Formula & Symmetry & Case & Method & Remark & Result & measured \\
\hline
InBPAs & Pmm2 & - & DFT-PBEsol & without LO-TO splitting & highest phonon wavenumber at q = 0 (without LO–TO splitting) 601 cm-1 & - \\
MgGa$_2$TiO$_6$ & R3 & - & DFT-r2SCAN & - & mean atomic volume 10 Å3/atom & - \\
platinum monosilicide (PtSi) & Pm$\bar{3}$m & - & TM & - & mean atomic volume 14 Å3/atom & PtSi (Pnma): volume 14.95 Å³/atom (diffraction) \\
SnCd$_3$Te$_4$ & I$\bar{4}$2m & - & DFT-PBEsol & doubtful: the cell is unstable against strain in DFT & C11 43.17 GPa; C12 34.05 GPa; C13 33.50 GPa; C33 43.88 GPa; C44 -7.75 GPa & - \\
LiCa2NTe & P4/mmm & - & DFT-r2SCAN & - & E$_f$ -1.3 eV/atom & - \\
WZrGe$_2$ & P$\bar{6}$m2 & - & vdW-DF3-opt2 & - & mean magnitude of the group velocity on the Fermi surface 3.840 10⁵ m/s & - \\
Z-phase NbCrN & - & +1% uniaxial strain along [001] & DFT-PBEsol & - & DOS within ~0.2 eV of E$_F$ 0.368 states/eV per atom; energy relative to the unstrained structure 1.575 meV/atom; tension-positive uniaxial stress 4.725 GPa & - \\
wurtzite ZnO & P63mc & +3% shear strain between [1-100] and [11-20] & DFT-r2SCAN & - & lowest zone-center optical phonon frequency (negative if imaginary) 90.28 cm-1 & - \\
GeSi$_5$C$_6$ & R3 & - & DFT-PBEsol & - & E$_f$ -0.2 eV/atom & - \\
Cu$_2$SnGeP$_4$ & I$\bar{4}$ & - & MACE-MPA-0 (machine-learned potential) & - & mean atomic volume 21 Å3/atom & - \\
TiCoCu & Cmcm & - & DFT-PBEsol & - & calculated band gap E$_g$ 0.0 eV & - \\
rock-salt burnt lime & Fm$\bar{3}$m & - & PET-OMat-S+D3(BJ) (machine-learned potential) & - & mean atomic volume 14 Å3/atom & volume 13.92 Å³/atom (298 K, diffraction) \\
GaBiS$_4$ & Cmmm & - & WC & - & DOS within ~0.2 eV of E$_F$ 0.694 states/eV per atom & - \\
RbAsTe$_2$ & R3m & - & TPSS & - & E$_f$ -0.4 eV/atom & - \\
SrZn$_2$P$_2$ & P$\bar{3}$m1 & at 12 GPa & HSE06@PBE & - & calculated minimum direct band gap 2.143 eV & SrZn2P2 (P-3m1) at ambient pressure: smallest direct gap 1.89 eV (powder, diffuse reflectance) \\
Sr$_2$Au & Cmce & - & TPSS & - & calculated band gap E$_g$ 0.0 eV & - \\